First-principles data

Formula	Space group	Case	Method	Remark	Result	experimental value
HgZn$_5$S$_6$	P3m1, trigonal	-	PBEsol	-	directional harmonic mean hole mass ⟨1/m$_h$*⟩⁻¹ 0.488 m0	-
NbTiSi$_4$	Amm2, orthorhombic	in the HfTiSi$_4$ lattice	PBEsol	-	mean nearest-neighbour distance 2.534 Å; average distance from the Nb site to its 10 nearest neighbors 2.739 Å	-
AlV	P$\bar{6}$m2, hexagonal	-	PBE	doubtful: it includes the strain energy of another functional's geometry	formation enthalpy -0.1 eV/atom	-
tungsten disulfide	P6$_3$/mmc, hexagonal	external pressure of 1 GPa	PBE+D3(BJ)	-	static relative permittivity 12	-
lithium bismuthate	R$\bar{3}$c, rhombohedral	external pressure of 2.5 GPa	PBE0@PBE	-	calculated band gap 2.6 eV	LiBiO3 (Pccn) at ambient pressure: optical gap 1.63 eV (diffuse reflectance)
AgP$_2$BiTe$_6$	-	freestanding sheet	HSE06+D3(BJ)	-	calculated smallest direct gap 1.379 eV	-
LaLuO2S	P3m1	-1.5% biaxial strain in the (0001) plane	PBE0@PBE	-	calculated smallest direct gap 5.051 eV	-
rubidium hexafluoroarsenate	R$\bar{3}$, rhombohedral	-2.4% [0001] uniaxial strain	PBE+D3	doubtful: this method may have relaxed the cell to another structure than the given one	directional harmonic mean hole mass ⟨1/m$_h$*⟩⁻¹ 4.149 m0; elastic strain energy 1.022 meV per atom; uniaxial stress σ (positive in tension) -0.911 GPa	-
TaNb	P4/nmm, tetragonal	(001) plane strained biaxially by -3%	PBEsol	-	density of states within about 0.2 eV of the Fermi energy 1.392 states/eV per atom	-
SiSn	P$\bar{3}$m1, trigonal	-	PBEsol	-	bulk modulus B$_0$ 56 GPa	-
YScIn$_2$O$_6$	R3, rhombohedral	-	PBEsol	-	volume 13 Å^3/atom	-
α-cristobalite silica	P4$_3$2$_1$2, tetragonal	-	HSE06@PBE	-	calculated smallest direct gap 7.373 eV	SiO2 (P42/mnm): optical gap 8.75 eV (single crystal, 290 K, optical absorption threshold)
Cr$_2$NbMoN$_4$	P3m1, trigonal	(0001) plane strained biaxially by +0.5%	vdW-DF-C09	-	density of states within about 0.2 eV of the Fermi energy 0.485 states/eV per atom	-
Cs$_4$BiVCl$_{12}$	R$\bar{3}$m, rhombohedral	-	r²SCAN	doubtful	density of states within about 0.4 eV of the Fermi energy 0.321 states/eV per atom; spin polarization ratio near the Fermi energy 54.26 %	-
SnSi$_3$O$_8$	C2, monoclinic	-	PBEsol	-	bulk modulus B$_0$ 10 GPa	-
Ta$_3$NbC$_4$	I4/mmm, tetragonal	-	r²SCAN	-	density of states within about 0.2 eV of the Fermi energy 0.302 states/eV per atom	-
Mn$_6$RuPtN$_2$	P4/mmm, tetragonal	(001) plane strained biaxially by -0.75%	PBE	doubtful	net magnetic moment μ 1.1 μ_B/atom	-
Al4P3As	Amm2	-	AM05	-	formation enthalpy -0.5 eV/atom	-
Zn2SSe	P-4m2	+1.5% biaxial strain in the (001) plane	PBEsol	-	calculated band gap 1.3 eV	-
NiPd	P-3m1	-0.5% uniaxial strain along [11-20]	PBE	-	density of states within about 0.2 eV of the Fermi energy 1.675 states/eV per atom; spin polarization ratio near the Fermi energy -58.04 %; maximum site-projected spin moment 0.761 μB; elastic strain energy 0.191 meV per atom; uniaxial stress σ (positive in tension) -0.954 GPa	-
W$_3$MoS$_8$	P$\bar{6}$m2, hexagonal	(0001) plane strained biaxially by -1.5%	CHGNet 0.3.0+D3(BJ) (machine-learned potential)	-	elastic strain energy 6.130 meV per atom; average of the two in-plane principal stresses (tension taken as positive) -3.141 GPa	-
CoVAs$_2$	Pmn2$_1$, orthorhombic	-	MACE-MPA-0 (machine-learned potential)	-	formation enthalpy -0.3 eV/atom	-
SnPbSi$_2$Ge$_4$	Fmm2, orthorhombic	-	rSCAN	-	density of states within about 0.2 eV of the Fermi energy 0.022 states/eV per atom	-
SrAl$_2$ZrO$_6$	R32, rhombohedral	-	vdW-DF-C09	-	conduction-band effective mass 1.42 m0	-